Within HSEsol, AlMn2B2 MAB phase (+1% equibiaxial strain in (001)) (remark: doubtful: the run may have ended in a false, metastable or unconverged electronic or spin state) is found to have a net magnetic moment of 0.20 μB per atom. Within r²SCAN, tetragonal LaSi2Al2 (space group I4/mmm) is found to have a density of states within about 0.2 eV of the Fermi level of 0.473 states/eV per atom, a Drude plasma energy (mean over directions) of 5.460 eV, a Drude plasma energy (in the basal plane) of 4.819 eV, a Drude plasma energy (along c) of 6.557 eV, a resistivity times mean free path, ρλ (mean over directions) of 11.98 10⁻¹⁶ Ω m² and a resistivity times mean free path, ρλ (in the basal plane) of 15.17 10⁻¹⁶ Ω m². Within PET-OMAD-S (machine-learned potential), zincblende CdO is found to have a volume of 16.2 Å³ per atom. When CdO (Fm-3m) is measured, the volume is 12.94 Å³/atom (diffraction). monoclinic GaAlP2O8 (space group C2) was studied in HSE (remark: without LO-TO splitting), where its highest zone-center phonon frequency equals 1240 cm⁻¹.